Computed values

compound; symmetry; system; observed; theory; remark; result
TiMg2SiO6; #146; -; -; rigid-ion Morse (force field); -; lowest zone-center optical phonon frequency (negative if imaginary) 200.6 cm^-1
HfZr2Sr3O9; #164; -; -; PBE; doubtful; mh* (harmonic average over directions) 1.281 mₑ
SnO; -; sheet, +1% biaxial strain in its plane; -; PBEsol; -; "E(ε) − E(0) 1.339 meV per atom; mean normal membrane stress (tension positive) 0.741 N/m"
Ba5Co17Si8; Amm2; -; -; PBE; -; magnetic moment per atom 0.37 μB/atom
GeSi7; Amm2; -; -; PBE0; -; theoretical band-gap energy 1.88 eV
Al6GaP7; #8; -1% biaxial strain in the (010) plane; -; PBE0; -; theoretical band-gap energy 2.83 eV
InS; -; nanosheet, -0.75% biaxial strain in its plane; -; PBEsol; -; valence band maximum below the vacuum level 6.45 eV
HfSSe; #156; -; -; optB88-vdW; without LO-TO splitting; highest Γ-point phonon frequency 291 cm^-1
Ni6BPb2; P-62m; -; -; MACE-MPA-0 (machine-learned potential); without LO-TO splitting; highest Γ-point phonon frequency 459 cm^-1
Ga2MgS2Se2; #5; +2.25% biaxial strain in the (001) plane; -; PBEsol; -; "mh* (harmonic average over directions) 0.456 mₑ; ⟨σ∥⟩ (tension positive) 1.720 GPa"
Ni3Pt3Fe2; #99; -; -; PET-OMat-S (machine-learned potential); -; "GH 90.18 GPa; Hill Young's modulus EH 222.1 GPa; C11 230.7 GPa; C12 101.2 GPa; C13 97.38 GPa; C33 192.1 GPa"
epsilon-FeSi; -; -; smallest direct gap 0.08 eV (single crystal, 4.2 K, infrared reflectivity and THz spectroscopy); PBE0; -; theoretical min. direct gap 2.282 eV
LaB6; #221; -; Poisson's ratio 0.2, Debye temperature 468 K (from resistivity below 300 K, all phonon modes considered); LDA; -; "ν_VRH 0.198; polycrystalline P-wave velocity 8.814 km/s; transverse wave speed cT in a polycrystalline solid 5.409 km/s; θD^el 829.8 K"
InAuO; Cmme; at 3 GPa; -; PBE+D3; -; cell volume per atom 19.2 Å³/atom
GaInCu2O4; #164; -; -; r2SCAN; -; incompressibility 153 GPa
cubic perovskite SnPbO3; -; -; -; optB88-vdW; -; "ν_VRH 0.248; polycrystalline P-wave velocity 5.283 km/s; transverse wave speed cT in a polycrystalline solid 3.057 km/s; θD^el 415.5 K"
Ga7InP5As3; #8; -; -; PBE; -; cell volume per atom 22.6 Å³/atom
InAl3As4; #215; +1% uniaxial strain along [110], other dimensions held; -; PBE; -; "E(ε) − E(0) 0.854 meV per atom; longitudinal stress in uniaxial tension (+) or compression (−) 1.123 GPa"
TiSnSr2O6; #87; -1.5% biaxial strain in the (100) plane; -; PET-MAD-S 1.6 (machine-learned potential); -; cell volume per atom 12.4 Å³/atom
SnBi2Te4; -; sheet; -; PBEsol; -; valence band maximum below the vacuum level 5.09 eV
WMoSe4; P-6m2; +4.5% biaxial strain in the (0001) plane; -; GFN1-xTB (tight binding); without LO-TO splitting; highest Γ-point phonon frequency 285 cm^-1
MgCdZn2O4; Amm2; -; -; PBE+D4; -; mh* (harmonic average over directions) 0.514 mₑ
SnMg2Br6; -; nanosheet, -0.8% biaxial strain in its plane; -; PBE; -; electron affinity (EA) 3.34 eV
Ni3AuIn2; I4mm; -; -; SevenNet-0 (machine-learned potential); -; formation energy from the elements -0.06 eV/atom
Zn3Mg2O5; #160; -1% uniaxial strain along [0001]; -; PBEsol+D3; -; "mh* (harmonic average over directions) 0.820 mₑ; E(ε) − E(0) 0.579 meV per atom; longitudinal stress in uniaxial tension (+) or compression (−) -1.586 GPa"
Al8O8TeSe3; #12; at 5 GPa; -; PBE; -; theoretical band-gap energy 0.00 eV
PdIrCr6; #187; -; -; SevenNet-l3i5 (machine-learned potential); -; formation energy from the elements 0.02 eV/atom
K3TeF; #221; -1.2% biaxial strain in the (001) plane; -; HSE06@PBE; -; theoretical band-gap energy 3.44 eV
AlAsO4; #82; +1.6% biaxial strain in the (001) plane; -; PBEsol; -; "E(ε) − E(0) 0.511 meV per atom; ⟨σ∥⟩ (tension positive) 0.521 GPa"
Al3InP4; #6; at 1 GPa; -; PBEsol; -; "maximum first-shell bond length around phosphorus 2.524 Å; volumetric strain -1.192 %"
SrTiO3; Amm2; +1.5% uniaxial strain along [001]; unstrained SrTiO3 (perovskite, Pm-3m): static permittivity 300 (298 K); PBE; -; εs 122.0
SiC; #38; +3% biaxial strain in the (001) plane; -; Tersoff (force field); -; "E(ε) − E(0) 21.98 meV per atom; ⟨σ∥⟩ (tension positive) 10.64 GPa"